Computed values

formula  space group  system  experiment  functional  remark  result
(110) monoclinic Au$_{5}$In surface  P2/m  film 8.5 angstroms in thickness  -  WC  doubtful: it includes the strain energy of another functional's geometry  surface energy per unit area 1.3 J m⁻²
orthorhombic CoAl$_{2}$TeO$_{8}$  Cmmm  -  -  PBEsol  -  bulk modulus 216 GPa
trigonal WTiSiC$_{3}$  P3m1  -  -  mBEEF  doubtful: it includes the strain energy of another functional's geometry  formation energy per atom 0.1 eV per atom
CuAgZnSiS4  I-4  -  -  PBEsol  -  enthalpy of mixing ΔH$_{mix}$ from the I$\bar{4}$ end members Cu$_{2}$ZnSiS$_{4}$ and Ag$_{2}$ZnSiS$_{4}$ -0.479 meV/atom
(010) monoclinic IrSiTe surface  P2$_{1}$/c  film 6.3 angstroms in thickness  -  r2SCAN  -  E$_{vac}$ − E$_{VBM}$ 4.9 eV
LaRuZn  -  (10$\bar{1}$0) slab, thickness ≈ 12 Å, indices referred to the ordered cell  -  optB88-vdW  -  electron work function 3.1 eV
hexagonal Nb$_{3}$S$_{4}$  P6$_{3}$/m  F atom occupying a S lattice site (6-fold site), substitution level 1/16  -  HSE06  -  ΔE$_{sub}$ -0.5 eV
triclinic CuZn$_{2}$P$_{2}$O$_{8}$  P$\bar{1}$  Mg atom occupying a Zn lattice site, substitution level 1/4  -  PBEsol+DMFT  -  max. long-lived d moment (PM state) 0.866 μB; largest instantaneous d-shell moment m$_{inst}$ 0.940 μB
trigonal Ge$_{4}$Si$_{5}$C$_{3}$  P3m1  neutral Si vacancy defect (site 4 of 5), relative to the pure elements, supercell of 48 atoms  -  HSE06  doubtful: it includes the strain energy of another functional's geometry  formation energy -0.6 eV
monoclinic ZrRuSi  Cc  -  -  optB88-vdW  -  density of electronic states g(E) within roughly 0.4 eV on either side of the Fermi level 0.423 states/eV per atom
VSn3S6Se2  P2/m  -  -  r2SCAN  -  density of electronic states g(E) within roughly 0.4 eV on either side of the Fermi level 0.263 states/eV per atom; spin polarization near the Fermi level 62.81 %; largest single-site spin moment (m$_{max}$) 1.240 μB
monoclinic Sr$_{2}$PdNiAs$_{4}$  Pm  Ag atom occupying a Pd lattice site, substitution level 1/4  -  PBEsol  doubtful: the average over energy may be far from the value at the Fermi level itself, and can even change the other way  density of electronic states g(E) within roughly 0.4 eV on either side of the Fermi level 0.414 states/eV per atom
orthorhombic copper germanium selenide (Cu$_{2}$GeSe$_{3}$)  Cmc2$_{1}$  -  Cu2GeSe3 (Cc): formation enthalpy = -173.9 kJ/mol (powder, 298 K, EMF with a solid Cu+ electrolyte)  OFR2  doubtful: it includes the strain energy of another functional's geometry  formation energy per atom -0.2 eV per atom
tetragonal Sc$_{3}$Si$_{2}$  P4/mbm  -  -  PBEsol  -  density of electronic states g(E) within roughly 0.4 eV on either side of the Fermi level 0.934 states/eV per atom
(100) tetragonal TaMnPt$_{2}$ surface  I4/mmm  film 3.9 angstroms in thickness  -  HSE06  -  spin polarization near the Fermi level 2.88 %; largest single-site spin moment (m$_{max}$) 4.563 μB
(101) tetragonal Sc$_{4}$TiIr$_{5}$ surface  P4/mmm  film 12.2 angstroms in thickness  -  HSE06  -  electron work function 3.4 eV
Sc5In3N8  P4mm  -  -  SCAN+rVV10  doubtful: it includes the strain energy of another functional's geometry  formation energy per atom -1.4 eV per atom
RbMg4Sb3  R-3m  neutral Sb vacancy (8-fold site), 32-atom cell, from the pure elements  -  HSE06  doubtful: it includes the strain energy of another functional's geometry  formation energy 3.2 eV
Rb2Cd2SSe2  C2/m  -  -  r2SCAN+D3(BJ)-ATM  -  average electron effective mass 0.24 mₑ
orthorhombic Ga$_{5}$P$_{3}$As$_{2}$  Imm2  -  GaP0.6As0.4 (alloy, F-43m): smallest direct gap = 2.16 eV (polycrystal, 1e+17 carriers per cm³, 300 K, electroreflectance)  TASK  -  calculated min. direct gap 2.300 eV
(111) cubic PdZn$_{3}$ surface  Pm$\bar{3}$m  film 4.4 angstroms in thickness  -  r2SCAN+rVV10  -  electron work function 4.5 eV
Ga3Al4P2As5  R3m  neutral Al-on-Ga antisite (site 1 of 3), 56-atom cell  -  r2SCAN  -  average outward displacement of the defect's nearest neighbors -0.001 Å; largest atomic shift in the host crystal 0.004 Å
orthorhombic antimony triselenide  -  -  volume = 27.09 Å³/atom (diffraction)  rev-vdW-DF2  -  average volume per atom 27 Å3/atom
tetragonal Nb$_{2}$Ga$_{3}$Al$_{3}$  P$\bar{4}$m2  neutral Ga-on-Nb antisite, 32-atom simulation cell  -  rSCAN  -  calculated HOMO-LUMO energy gap ΔE$_{HL}$ 0.000 eV
Ti2WMoC4  R3m  (11-20) surface, 6.1 Å film  -  HSE06  -  calculated electronic band gap 0.0 eV
(100) tetragonal Rb$_{2}$AgAuH$_{6}$ surface  I4/mmm  film 5.8 angstroms in thickness  -  LAK  -  E$_{vac}$ − E$_{VBM}$ 5.0 eV
(101) tetragonal LaCoSb$_{2}$ surface  P4/nmm  film 11.9 angstroms in thickness  -  MACE-MPA-0 (machine-learned potential)  -  surface energy per unit area 0.6 J m⁻²
Au5Ag2Cu  I4/mmm  -  -  PBEsol  -  lowest zone-center optical phonon frequency (negative if imaginary) 57.38 cm⁻¹
monoclinic Sc$_{8}$P$_{3}$S$_{4}$  C2/m  -  -  SCAN  -  density of electronic states g(E) within roughly 0.4 eV on either side of the Fermi level 0.394 states/eV per atom
cubic Sc$_{8}$MgZn$_{3}$Ga$_{4}$  Pm$\bar{3}$m  -  -  PET-OMat-S (machine-learned potential)  -  average volume per atom 19 Å3/atom
rhombohedral La$_{3}$SeO$_{3}$  R$\bar{3}$  -  -  SevenNet-l3i5 (machine-learned potential)  -  bulk modulus 77 GPa
BaCaO₂  Pnma  (010) facet, 7.3 Å thick  -  r2SCAN+rVV10  -  surface energy per unit area 1.1 J m⁻²